Within PET-OMat-S (machine-learned potential), Hf5WMo2N8 (Pm) is found to have a GH of 190.5 GPa, a Hill-averaged Young's modulus of 468.4 GPa, a highest zone-center phonon frequency of the computed cell of 611.3 cm^-1, a ΔH_mix relative to W3MoN4 (Pmn21) and Hf3MoN4 (Pmn21) of -60.07 meV per atom, an isotropic Poisson ratio (VRH) of 0.230 and a vL (polycrystal) of 6.505 km/s.

Within MACE-MPA-0+D3(BJ) (machine-learned potential), InSbSe3 (C2/m) is found to have a V/N of 25.5 Å^3/atom.

Within PBE+D3, ordered Cs0.5K0.5HF2 (I422) (remark: doubtful: the cell is unstable against strain in DFT) is found to have a GH of 9.02 GPa, a Hill-averaged Young's modulus of 24.39 GPa, an isotropic Poisson ratio (VRH) of 0.352, a vL (polycrystal) of 3.555 km/s, a vt (polycrystal) of 1.698 km/s and a Debye temperature from elastic wave velocities of 222.9 K.

Within PBE, LaTaN2O (Fmmm) is found to have a calculated widest band gap in the vicinity of the Fermi level of 0.846 eV and a calculated gap between the highest occupied and lowest unoccupied levels of 0.846 eV. Measurements on LaTaN2O (monoclinic perovskite, C2/m) find a band gap of 1.95 eV (powder, UV-vis diffuse reflectance).

Within r2SCAN, the (010) surface of InAl2AsSb2 (Cm) (4.4 Å film) is found to have a surface formation energy of 0.49 J/m².

The (100) surface of ZrTiO4 (Pmma) (7.8 Å film) was studied in rigid-ion Morse (force field), where its surface formation energy equals 1.69 J/m².

A (001) slab of lacunar spinel GaTa4Se8 (5.2 Å thick film) was studied in PBE (remark: doubtful: it includes the strain energy of another functional's geometry), where its surface formation energy equals 0.29 J/m².

A (010) slab of VMo3 (Cmmm) (6.6 Å thick film) was studied in PBEsol, where its surface formation energy equals 3.17 J/m².

Within PBEsol, a (11-20) slab of CSi3 (R3m) (5.1 Å thick film) is found to have a WF of 4.94 eV.

HfZrCSi (Pmc2_1) was studied in r2SCAN (remark: doubtful: the cell and its end members may not have kept one structure), where its ΔH_mix relative to Zr2CSi (Pmc21) and Hf2CSi (Pmc21) equals -0.461 meV per atom.

A (100) slab of PtNiGeSi (P2_1) (9.7 Å thick film) was studied in PBEsol (remark: doubtful: it includes the strain energy of another functional's geometry), where its surface formation energy equals 0.89 J/m².

Within PBE, a (010) slab of ordered WSi1.5Ge0.5 (Amm2) (9.2 Å thick film) is found to have a surface formation energy of 2.05 J/m².

Within HSE06@PBE, a 2D sheet of ordered In0.75Ga0.25Te0.25Se0.75 (Cm) (2 monolayers) is found to have a calculated lowest direct bandgap of 1.674 eV.

Within PBEsol, Si7C (P-43m) is found to have a V/N of 17.2 Å^3/atom.

Within PBE, a (100) slab of HfSnO4 (Cmmm) (13.6 Å thick film) is found to have an ionization energy of 7.46 eV.

Within PBE, Ni-site Fe (Fe_Ni) in NiCu3 (Fm-3m) (1/8 substitution) is found to have a lattice constant a of 5.724 Å, an average of the 8 shortest interatomic distances from the doping site of 2.490 Å and a change in cell volume per atom of 0.510 %.

hcp Zn (P63/mmc) was studied in WC, where its calculated VBM–CBM gap equals 0.00 eV. In the lab, it shows a band gap of 0 eV (a metal, no gap).

OsO2 (P42/mnm) was studied in PBEsol, where its lattice constant a equals 4.471 Å, its c lattice constant equals 3.193 Å, its density equals 11.56 g/cm3 and its mean nearest-neighbour (NN) distance of osmium for a coordination number of 6 equals 1.986 Å. In experiments on it, a = 4.519, c = 3.196 Å (rutile type) and the density is 11.37 g/cm³ (294.55 K, brown form).

Within PBEsol, Sr2CaAsBr3 (P4/mmm) (remark: doubtful) is found to have a direction-averaged optical dielectric constant of 5.131 and a n∞ (orientational average) of 2.265.

Within PW91, ZrSiS (P4/nmm) is found to have a calculated VBM–CBM gap of 0.00 eV. As measured, it has a band gap of 0 eV (tetragonal layered, metallic, no gap).

ordered Cd0.5Zn0.5Al2O4 (F-43m) was studied in PBEsol, where its density equals 4.888 g/cm3, its average nearest-neighbor distance equals 1.940 Å, its lattice constant a equals 8.253 Å and its mean nearest-neighbour (NN) distance of aluminum for a coordination number of 6 equals 1.933 Å.

Within PBE, NaLiCO3 (C2/m) is found to have an electron effective mass m* of 0.71 mₑ.

A (110) slab of chalcopyrite AgInS2 (I-42d) (4.2 Å thick film) was studied in LDA, where its calculated lowest direct bandgap equals 2.047 eV. In the lab, bulk AgInS2 (chalcopyrite, I-42d) shows a band gap of 1.87 eV (direct).

A neutral vacant O site (Va_O) (site 2 of 2) in Sr2TiRuO6 (I4/m) (vs. pure elements, 30 atoms/cell) was studied in SevenNet-l3i5 (machine-learned potential), where its defect formation enthalpy ΔHf equals 3.70 eV.

Within TPSS, a (001) slab of TiO2 (Pnma) (18.0 Å thick film) is found to have a conduction band minimum below the vacuum level of 3.80 eV. When TiO2 (phase not stated) is measured, the electron affinity is 4.2 eV (approximate, solar cell photoanode).

Ti2ZrSnO8 (I-4) was studied in rigid-ion Morse (force field) (remark: doubtful: the cell and its end members may not have kept one structure), where its ΔH_mix relative to TiZrO4 (I41/a) and TiSnO4 (I41/a) equals 14.60 meV per atom.

Within PBEsol, Ta3CN2 (Amm2) is found to have a density of states within about 0.2 eV of the Fermi energy of 0.219 states/eV per atom.

Bi2P2Te2S (P2/m) was studied in r2SCAN (remark: doubtful: it includes the strain energy of another functional's geometry), where its E_f equals 0.20 eV per atom.

PbSi5Ge6 (Cm) was studied in r2SCAN, where its lattice constant a equals 17.50 Å, its unit cell dimension b equals 3.997 Å, its c lattice constant equals 8.010 Å, its density equals 4.771 g/cm3, its average nearest-neighbor distance equals 2.418 Å and its β angle of the conventional unit cell equals 103.3 °.

Within PBEsol, TaV3P4 (Cm) is found to have an E_f of -0.93 eV per atom.

Nb3CN2 (P-6m2) was studied in MACE-MPA-0 (machine-learned potential), where its stiffness matrix element C44 equals 81.93 GPa, its isotropic Poisson ratio (VRH) equals 0.340, its vL (polycrystal) equals 7.939 km/s, its vt (polycrystal) equals 3.913 km/s and its Debye temperature from elastic wave velocities equals 584.9 K.

TiTaO4 (I-4m2) was studied in MACE-MPA-0 (machine-learned potential), where its GH equals 20.26 GPa, its Hill-averaged Young's modulus equals 57.63 GPa, its stiffness matrix element C11 equals 208.9 GPa, its stiffness matrix element C12 equals 204.6 GPa, its stiffness matrix element C13 equals 87.11 GPa and its stiffness matrix element C33 equals 108.7 GPa.